Relaxed structures from a DFT study of Re on Y's site in YF3 (Pnma)

They can include metastable forms and reference structures, such as a clean host or a free molecule. Learned potentials proposed many of the starting structures, and made any amorphous part.

A periodic cell (F72ReY23, charge +1, net moment 3 μB), relaxed in HSE06 with forces of up to 0.21 eV/Å left:
96
Lattice="6.3732 -6.8609 4.3766 -6.3732 -6.8609 -4.3766 6.3732 0 -8.7532" pbc="T T T"
F 1.967 -6.176 -11.654
Y 2.326 -8.629 -10.663
F 1.064 -7.262 -9.367
F 3.048 -5.134 -9.096
Y 5.466 -8.616 -8.962
Y 5.538 -1.779 -9.004
Y 0.831 -5.118 -8.477
F 3.275 -8.554 -8.371
F 5.63 -13.046 -8.293
F 5.102 -10.608 -8.188
F -1.04 -6.453 -8.206
F 5.309 -6.445 -8.246
F 5.343 -3.892 -8.215
F 2.118 -10.719 -7.092
F 2.107 -6.42 -7.08
F 8.525 -6.448 -7.103
F 2.143 -3.859 -7.067
F 8.485 -3.893 -7.108
F 8.682 -10.655 -7.007
F 0.138 -8.561 -6.98
F 6.543 -1.697 -7.006
F 6.508 -8.581 -6.924
Y 4.055 -11.94 -6.823
Y 4.021 -5.157 -6.805
Y 2.314 -8.56 -6.296
Y 8.727 -8.579 -6.273
Y 2.348 -1.705 -6.315
F 6.228 -5.176 -6.181
F -0.184 -5.153 -6.15
F 4.298 -0.432 -6.13
F 6.083 -11.932 -5.985
F 4.166 -9.825 -5.952
F -2.177 -7.288 -6.008
F 4.216 -7.294 -6.036
F 4.248 -2.992 -6.038
F 1.018 -9.84 -4.914
F 7.439 -9.829 -4.866
F -5.247 -7.307 -4.887
F 0.996 -7.305 -4.871
F 7.435 -7.291 -4.89
F -3.48 -5.099 -4.892
F 1.047 -2.994 -4.886
F 7.403 -3 -4.93
F 3.023 -5.174 -4.75
F 9.402 -5.17 -4.793
F 3.074 -12.017 -4.744
Y 5.548 -1.71 -4.66
Y -0.868 -8.578 -4.592
Y 5.534 -8.565 -4.642
Y 0.864 -12.003 -4.208
Y 0.818 -5.156 -4.114
Y 7.216 -5.152 -4.106
F -3.071 -8.556 -3.96
F 9.746 -8.574 -3.978
F 3.351 -1.689 -4.022
F 3.328 -8.535 -3.931
F -1.02 -10.754 -3.794
F 5.329 -10.686 -3.792
F -1.105 -6.419 -3.802
F 5.323 -6.427 -3.848
F -1.065 -3.875 -3.815
F 5.314 -3.866 -3.843
F 2.109 -13.287 -2.721
F 2.11 -10.717 -2.736
F 2.106 -6.441 -2.677
F 8.527 -6.406 -2.7
F 2.15 -3.884 -2.735
Y 4.041 -12.006 -2.555
F 6.515 -8.567 -2.56
F 0.174 -1.689 -2.556
F 0.135 -8.654 -2.471
Y 4.02 -5.172 -2.476
Y -2.313 -5.093 -2.339
Y 2.381 -1.774 -2.002
Y 2.372 -8.585 -1.917
F -0.121 -5.169 -1.77
F 6.211 -5.156 -1.809
F -0.047 -11.997 -1.735
F -2.168 -9.86 -1.686
F -2.279 -7.268 -1.668
F 4.209 -9.887 -1.62
F 4.242 -7.298 -1.633
F -2.043 -2.96 -1.624
F 4.239 -3.008 -1.625
F 1.048 -7.446 -0.467
F 7.432 -7.299 -0.536
F 1.061 -2.992 -0.548
F 3.041 -5.166 -0.381
F 1.001 -10.242 -0.317
Y 5.546 -8.582 -0.265
Re 0.998 -12.239 -0.091
Y 0.835 -5.194 0.276
F 3.349 -8.567 0.403
F 5.37 -6.416 0.589
Y 3.98 -5.156 1.902
F 4.283 -7.256 2.796

A periodic cell (F72ReY23, charge +1, net moment 3 μB), relaxed in DD-RSH-CAM:
96
Lattice="6.3732 -6.8609 4.3766 -6.3732 -6.8609 -4.3766 6.3732 0 -8.7532" pbc="T T T"
F 1.977 -6.137 -11.694
Y 2.326 -8.64 -10.659
F 1.051 -7.271 -9.381
F 3.044 -5.134 -9.1
Y 5.542 -1.789 -9.002
Y 5.461 -8.618 -8.949
Y 0.839 -5.12 -8.483
F 3.277 -8.551 -8.363
F 5.65 -13.013 -8.287
F 5.061 -10.589 -8.165
F -1.027 -6.446 -8.189
F 5.324 -6.443 -8.231
F 5.363 -3.901 -8.2
F 2.124 -10.725 -7.103
F 2.118 -6.415 -7.09
F 8.54 -6.449 -7.114
F 2.155 -3.863 -7.079
F 8.5 -3.903 -7.119
F 8.732 -10.639 -7.013
F 0.156 -8.562 -7.006
F 6.56 -1.695 -7.025
F 6.515 -8.58 -6.931
Y 4.054 -11.933 -6.806
Y 4.022 -5.156 -6.801
Y 2.304 -8.558 -6.306
Y 8.729 -8.584 -6.28
Y 2.348 -1.706 -6.322
F 6.218 -5.179 -6.169
F -0.198 -5.151 -6.137
F 4.281 -0.433 -6.109
F 6.055 -11.934 -5.954
F -2.19 -7.296 -5.995
F 4.202 -7.295 -6.024
F 4.24 -2.987 -6.027
F 4.144 -9.815 -5.933
F 0.998 -9.835 -4.929
F 7.428 -9.829 -4.881
F -5.26 -7.306 -4.906
F 0.981 -7.312 -4.884
F 7.424 -7.297 -4.902
F 1.036 -2.989 -4.902
F 7.385 -3 -4.946
F 3.015 -5.174 -4.763
F 9.379 -5.168 -4.819
F 3.064 -12.011 -4.745
Y 5.539 -1.703 -4.654
Y -0.881 -8.574 -4.573
Y 5.533 -8.565 -4.64
Y 0.862 -12.002 -4.207
Y 0.822 -5.157 -4.124
Y 7.218 -5.157 -4.113
F 9.761 -8.574 -3.964
F 3.358 -1.693 -4.01
F -3.061 -8.554 -3.933
F 3.346 -8.531 -3.913
F -1.015 -10.757 -3.784
F 5.342 -10.688 -3.779
F -1.087 -6.414 -3.779
F 5.333 -6.423 -3.837
F -1.045 -3.879 -3.796
F 5.325 -3.872 -3.831
F 2.117 -10.712 -2.751
F 2.165 -3.887 -2.751
F 2.119 -13.287 -2.743
F 2.122 -6.436 -2.694
F 8.54 -6.401 -2.715
Y 4.04 -12.005 -2.556
F 6.53 -8.566 -2.576
F 0.188 -1.692 -2.573
F 0.147 -8.662 -2.478
Y 4.026 -5.169 -2.468
Y -2.301 -5.089 -2.322
Y 2.379 -1.775 -2.008
Y 2.372 -8.578 -1.926
F 6.202 -5.156 -1.797
F -0.043 -12.013 -1.74
F -2.176 -9.858 -1.673
F -2.299 -7.268 -1.654
F -0.123 -5.17 -1.747
F 4.197 -9.878 -1.612
F 4.233 -7.3 -1.627
F -2.035 -2.959 -1.598
F 4.227 -2.999 -1.611
F 2.86 -11.964 -0.576
F 7.418 -7.301 -0.555
F 1.055 -2.988 -0.56
F 1.039 -7.463 -0.477
F 3.032 -5.17 -0.392
F 0.966 -10.287 -0.292
Y 5.538 -8.583 -0.258
Re 1.002 -12.255 -0.115
Y 0.846 -5.2 0.276
F 3.368 -8.557 0.417
F 5.378 -6.412 0.593
Y 3.988 -5.16 1.903
F 4.278 -7.262 2.808
